First-principles data

[HSE06@PBE] InGaAlP₃ (P3m1): theoretical energy gap = 1.62 eV
[GFN1-xTB (tight binding)] wurtzite InAs (P63mc): V/N = 28.1 Å^3/atom [measured: InAs (F-43m): volume = 27.79 Å³/atom (diffraction)]